{"compound": "BaCaBiF", "space_group": "P4/nmm", "method": "PBEsol", "remark": "doubtful", "static ε_r": 17}
{"compound": "Ta2CrFe", "space_group": "P4/mmm", "method": "SevenNet-0 (machine-learned potential)", "enthalpy of formation [eV per atom]": -0.2}
{"compound": "sodium nitrate", "space_group": "No. 59", "method": "r2SCAN", "volume per atom [Å³/atom]": 12, "measured": "NaNO3 (R-3c): volume 12.28 Å³/atom (diffraction)"}
{"compound": "Sc2PbSb", "space_group": "No. 166", "method": "HSE06", "c13 [GPa]": 53.35, "c33 [GPa]": 102.8, "c44 [GPa]": 46.60, "Poisson's ratio (Hill)": 0.330, "longitudinal wave speed c_L in a polycrystal [km/s]": 3.812, "S-wave velocity of the polycrystalline material [km/s]": 1.919}